Calculated properties

SevenNet-l3i5 (machine-learned potential) run on ilmenite-type MnGeO3 in R-3, -1.2% strain applied along the [0001] axis finished: volume = 10.8 Å³/atom; vs measured: unstrained MnGeO3 (Pbca): volume 12.20 Å³/atom (diffraction)
PET-MAD-S 1.6 (machine-learned potential) run on TaW7 in C2/m, biaxially strained by -0.75% in the (001) plane finished: volume = 16.0 Å³/atom